Computed values

We ran DFT (LDA) on barium sulfide (P6₃/mmc) (starting prototype: NiAs) and found that its lowest optical phonon at the zone centre (negative if imaginary) is 53.60 cm⁻¹, its mean electronic relative permittivity is 5.166, its long-wavelength refractive index (mean over directions) is 2.273 and its birefringence (extraordinary less ordinary index) is 0.033. As measured, BaS (Fm-3m) has a refractive index of 2.155 (at 589 nm). As measured, BaS (rock-salt, Fm-3m) has an electronic permittivity of 4.64.

When ordered Sn₀.₂₅Si₀.₇₅O₂ (C2/m) (-2% uniaxial deformation along [010]) is calculated with HSE06@PBE, the calculated band gap is 5.60 eV.

When ordered InP₀.₅As₀.₅ (P3m1) (P3m1-ordered, unlike-pair fraction 12%) is calculated with DFT-PBEsol, the energy relative to the P3m1 order with 25% unlike pairs is -0.154 meV/atom.

When MgPt2In3 (R3m) is calculated with PET-OMat-S (machine-learned potential), the formation energy is -0.55 eV/atom.

When MnO (R-3m) (-2% uniaxial strain along [11-20]) is calculated with rigid-ion Morse (force field), the volume is 10.8 Å³/atom. Measurements on unstrained MnO (Fm-3m) find a volume of 10.97 Å³/atom (diffraction).

We ran DFT-PBE on calcium orthostannate (Pbam) (-0.5% uniaxial deformation along [001]) and found that its volume is 13.4 Å³/atom. When unstrained Ca2SnO4 (Pbam) is measured, the volume is 13.02 Å³/atom (diffraction).

We ran vdW-DF on Nb3W4Mo (Cmm2) (+2% biaxial strain in the (001) plane, other dimensions held) and found that its density of states within about 0.2 eV of the Fermi level is 0.681 states/eV per atom, its energy relative to the unstrained cell is 21.82 meV/atom and its mean in-plane stress, positive in tension is 9.553 GPa.

We ran GLLB-SC on ordered Mg₀.₅Zn₀.₅S₀.₅Se₀.₅ (P3m1) and found that its hole mass (harmonic mean over directions) is 0.461 m_e.

When hcp silver (P6₃/mmc) ((0001) biaxial strain, ε = -2.4%) is calculated with DFT-PBE, the lattice constant a is 2.860 Å, the lattice constant c is 4.897 Å, the density is 10.32 g/cm³, the mean distance to the nearest neighbour is 2.860 Å, the shortest distance from Ag to its first shell of neighbours is 2.860 Å and the longest distance from Ag to its first shell of neighbours is 2.953 Å. As measured, unstrained Ag (P63/mmc) has a = 2.93, c = 4.79 Å (diffraction). As measured, unstrained Ag (cubic close-packed, Fm-3m) has a density of 10.5 g/cm³.

When Ba₂O₆PbSn (I4/m) is calculated with hybrid DFT (HSE06), the calculated smallest direct gap is 1.514 eV.

When SiO2 (Ima2) (+1.5% shear strain between [001] and [100]) is calculated with DFT-PBE, the calculated band gap is 5.57 eV. When unstrained SiO2 (quartz, P3121) is measured, the band gap is 9.0 eV (approximate).

When ordered Hf₀.₅Zr₀.₅Se₂ (C2/m) ((100) biaxial strain, ε = +0.5%) is calculated with PBE+D3(BJ), the lowest optical phonon at the zone centre (negative if imaginary) is 58.12 cm⁻¹.

When GaHgInS₄ (Aem2) is calculated with WC (remark: doubtful: it includes the strain energy of another functional's geometry), the formation energy is -0.50 eV/atom.

We ran DFT (LDA) on ordered MgGe₀.₅Si₀.₅N₂ (Pc) and found that its formation energy is -1.21 eV/atom.

We ran LAK on ordered KI₀.₅Br₀.₅ (P4/mmm) (remark: without LO-TO splitting) and found that its highest zone-center phonon is 145 cm-1.

We ran AM05 on Al₂BiLaO₆ (Fm3̄m) and found that its calculated smallest direct gap is 2.163 eV.